Computed values

Within HISS+SOC, As4Se5 (P2_1/m, No. 11) (at the lattice parameters of As4S5) is found to have a calculated direct gap Eg,dir of 1.773 eV.

MgGa2Se4 (magnesium gallium selenide) (Fd-3m, No. 227) was studied in LDA, where its calculated direct gap Eg,dir equals 0.742 eV. In experiments on MgGa2Se4 (defect chalcopyrite-like, tetragonal, I-4), the band gap is 2.96 eV (powder, 300 K, UV-Vis-NIR diffuse reflectance).

Ga3In2N5 (I-4m2, No. 119) was studied in GGA-PBEsol, where its calculated direct gap Eg,dir equals 0.460 eV. As measured, Ga3In2N5 (alloy, P63mc) has a band gap of 2.05 eV (film, optical transmission).

GaInSSe (Cm, No. 8) (under biaxial strain of -1.5% in the (001) plane) was studied in MN15, where its calculated direct gap Eg,dir equals 3.824 eV.

AlHg2AuS4 (I-42m, No. 121) was studied in SOGGA11-X, where its calculated direct gap Eg,dir equals 2.763 eV.

Zn8SeTe7 (P3m1, No. 156) (under biaxial strain of -2% in the (10-10) plane) was studied in HSE, where its calculated direct gap Eg,dir equals 1.597 eV, its energy difference ΔE with respect to the unstrained lattice equals 6.782 meV/atom and its half-trace of the in-plane stress tensor (compression negative) equals -1.951 GPa.

Within DD-r2SCANH+SOC, BaHfAs2O8 (P-3) is found to have a calculated direct gap Eg,dir of 7.995 eV.

Within vdW-DF, AlIn2Y2N5 (R-3m, No. 166) (shear strain of +4.5% between the [0001] and [11-20] directions) is found to have a calculated direct gap Eg,dir of 1.662 eV.